| compound | space group | system | theory | remark | result | measured |
|---|---|---|---|---|---|---|
| trigonal MoSiC2 | P3m1, no. 156 | +0.8% equibiaxial strain in (10-10) | LDA | - | lattice constant c 11.00 Å; density 5.470 g/cm³; mean distance to the nearest neighbour 1.904 Å; shortest distance from C to its first shell of neighbours 1.866 Å; longest distance from C to its first shell of neighbours 2.105 Å; strain normal to the (10-10) plane -0.727 % | - |
| Pb2HfRuO6 | I4/m | -2.4% biaxial strain in the (110) plane | PBEsol | - | lattice constant c 7.878 Å; density 10.54 g/cm³; mean distance to the nearest neighbour 2.083 Å; shortest distance from Hf to its first shell of neighbours 2.008 Å; longest distance from Hf to its first shell of neighbours 2.093 Å; strain normal to the (110) plane 1.625 % | - |
| trigonal AlInGa2O6 | P-3m1, no. 164 | +1.5% equibiaxial strain in (10-10) | PBE | - | lattice constant c 12.28 Å; density 5.601 g/cm³; mean distance to the nearest neighbour 1.984 Å; shortest distance from Ga to its first shell of neighbours 1.869 Å; longest distance from Ga to its first shell of neighbours 2.045 Å; strain normal to the (10-10) plane -1.531 % | - |
| Ge3Sn | R3m | -3% uniaxial strain along [11-20] | PBE | - | lattice constant c 20.90 Å; density 5.272 g/cm³; mean distance to the nearest neighbour 2.534 Å; shortest distance from Ge to its first shell of neighbours 2.492 Å; longest distance from Ge to its first shell of neighbours 2.685 Å; mean transverse strain 0.693 % | - |
| tetragonal perovskite lead titanium oxide | - | -1.5% axial strain in the [100] direction | PBE | - | lattice constant c 4.824 Å; density 7.150 g/cm³; mean distance to the nearest neighbour 1.988 Å; shortest distance from O to its first shell of neighbours 1.744 Å; longest distance from O to its first shell of neighbours 2.000 Å; mean transverse strain 0.744 % | unstrained PbTiO3 (P4mm): density 7.9 g/cm³ (single crystal); unstrained PbTiO3 (tetragonal perovskite, P4mm): a = 3.904, c = 4.152 Å (300 K) |
| ZnSnS2 | P4/nmm | at 2 GPa | r2SCAN+rVV10 | doubtful | lattice constant c 7.870 Å | - |
| LaH2F | P6/mmm | +1.6% uniaxial strain along [11-20] | PBEsol | - | lattice constant c 4.608 Å; density 3.842 g/cm³; mean distance to the nearest neighbour 2.330 Å; shortest distance from La to its first shell of neighbours 2.304 Å; longest distance from La to its first shell of neighbours 2.409 Å; mean transverse strain -0.244 % | - |
| La2NiLiSb4 | P-4m2 | +2% biaxial strain in the (100) plane | PBE | - | lattice constant c 10.32 Å; density 6.677 g/cm³; mean distance to the nearest neighbour 2.931 Å; shortest distance from Ni to its first shell of neighbours 2.618 Å; longest distance from Ni to its first shell of neighbours 2.654 Å; strain normal to the (100) plane -1.341 % | - |
| wurtzite indium mononitride | - | +0.75% equibiaxial strain in (10-10) | PBEsol | - | lattice constant c 5.759 Å; density 6.846 g/cm³; mean distance to the nearest neighbour 2.161 Å; shortest distance from In to its first shell of neighbours 2.161 Å; longest distance from In to its first shell of neighbours 2.173 Å; strain normal to the (10-10) plane -0.683 % | unstrained InN (P63mc): a = 3.54, c = 5.7 Å; unstrained InN (wurtzite, P63mc): density 6.78 g/cm³ |
| tetragonal cupric selenide (CuSe) | P4/nmm, no. 129 | -1.5% axial strain in the [100] direction | PBE+D3(BJ) | - | lattice constant c 5.263 Å; density 6.604 g/cm³; mean distance to the nearest neighbour 2.425 Å; shortest distance from Se to its first shell of neighbours 2.425 Å; longest distance from Se to its first shell of neighbours 2.425 Å; mean transverse strain 0.495 % | unstrained CuSe (P63/mmc): density 5.99 g/cm³ (298 K) |
| rhombohedral InGa5AlSb7 | R3m, no. 160 | +0.8% equibiaxial strain in (10-10) | PBE | - | lattice constant c 76.76 Å; density 5.091 g/cm³; mean distance to the nearest neighbour 2.714 Å; shortest distance from In to its first shell of neighbours 2.802 Å; longest distance from In to its first shell of neighbours 2.872 Å; strain normal to the (10-10) plane -0.490 % | - |
| CaTa2O6 | P42/mnm | +1.6% biaxial strain in the (100) plane | PBE | - | lattice constant c 9.786 Å; density 7.012 g/cm³; mean distance to the nearest neighbour 2.045 Å; shortest distance from Ta to its first shell of neighbours 2.012 Å; longest distance from Ta to its first shell of neighbours 2.035 Å; strain normal to the (100) plane -1.736 % | - |
| rhombohedral Nb5C2N3 | R-3m, no. 166 | +0.5% equibiaxial strain in (10-10) | PBE | - | lattice constant c 38.99 Å; density 7.947 g/cm³; mean distance to the nearest neighbour 2.205 Å; shortest distance from C to its first shell of neighbours 2.183 Å; longest distance from C to its first shell of neighbours 2.193 Å; strain normal to the (10-10) plane -0.380 % | - |
| MnFe3 | P4/mmm | +2% biaxial strain in the (100) plane | PBEsol | - | lattice constant c 5.735 Å; density 8.437 g/cm³; mean distance to the nearest neighbour 2.420 Å; shortest distance from Mn to its first shell of neighbours 2.417 Å; longest distance from Mn to its first shell of neighbours 2.417 Å; strain normal to the (100) plane -2.180 % | - |
| rhombohedral Ge5Si9 | R3m, no. 160 | -1.5% equibiaxial strain in (10-10) | PBE | - | lattice constant c 66.41 Å; density 3.473 g/cm³; mean distance to the nearest neighbour 2.369 Å; shortest distance from Si to its first shell of neighbours 2.333 Å; longest distance from Si to its first shell of neighbours 2.409 Å; strain normal to the (10-10) plane 0.743 % | - |
| tetragonal PbMgO2 | P4/nmm, no. 129 | - | PBE | doubtful | lattice constant c 11.94 Å | - |